First-principles data

With DFT-PBEsol, we obtain for triclinic ordered BeZn₁.₅Cd₀.₅SeSTe (P1) an ω_max(Γ) of the simulation cell of 492.7 cm^-1 and an energy relative to the composition-weighted average of Be₂Zn₃CdSe₄Te₂ and Be₂Zn₃CdS₄Te₂ in their P1 forms of 11.45 meV per atom.
With DFT-HSE06, we obtain for hexagonal close-packed Ir (remark: doubtful) an avg. Fermi velocity vF of 7.158 10⁵ m/s.
Calculations on hexagonal MgNiP (P6₃/mmc) with DFT-PBEsol yield a calculated bandgap of 0.00 eV.
Calculations on cubic HfMo₄Sc (F-43m) with HISS yield a calculated bandgap of 0.00 eV.
With DFT-r2SCAN, we obtain for tetragonal Cu₂GaIr (P4/mmm) (remark: doubtful: differences from other cells or methods may come from unequal k-meshes, smearings or other settings) a frequency of the lowest Γ-point optical mode (negative values denote imaginary frequencies) of 133.6 cm^-1.
With DFT-PBEsol, we obtain for orthorhombic PdRb₂S₂ (Immm) a frequency of the lowest Γ-point optical mode (negative values denote imaginary frequencies) of 58.25 cm^-1, a direction-averaged optical dielectric constant of 5.723 and a polarization-averaged long-wavelength refractive index of 2.392.
With DD-r2SCANH, we obtain for tetragonal ordered Al₀.₅Ga₀.₅AsO₄ (I-4m2) a calculated bandgap of 5.72 eV.
Calculations on trigonal ordered In₁.₅Ga₁.₅As₂Bi (P3m1) with PET-MAD-S 1.6 (machine-learned potential) yield a stiffness matrix element C44 of 23.25 GPa, a Poisson's ratio (Voigt–Reuss–Hill average) of 0.287, a longitudinal sound velocity vl (polycrystalline) of 3.683 km/s, an aggregate shear-wave velocity VS of 2.013 km/s and a θD from elastic constants of 218.5 K.
Calculations on LaLiAuAg (R3m) with DFT-PBEsol (remark: without LO-TO splitting) yield a highest phonon wavenumber at q = 0 (without LO–TO splitting) of 339 cm^-1.
With DFT-r2SCAN, we obtain for orthorhombic AgNa₃O₂ (Ibam) a frequency of the lowest Γ-point optical mode (negative values denote imaginary frequencies) of 99.79 cm^-1, a direction-averaged optical dielectric constant of 3.737 and a polarization-averaged long-wavelength refractive index of 1.933.
With AM05, we obtain for tetragonal AuCu₂In (P4/mmm) a V/N of 15.0 Å^3/atom.
With DFT-PBEsol, we obtain for orthorhombic MgO₃Si (Ibam) (remark: without LO-TO splitting) a highest phonon wavenumber at q = 0 (without LO–TO splitting) of 1092 cm^-1. When MgO3Si (R-3) is measured, the highest zone-centre phonon is 802 cm⁻¹ (powder, 293 K, Raman spectroscopy).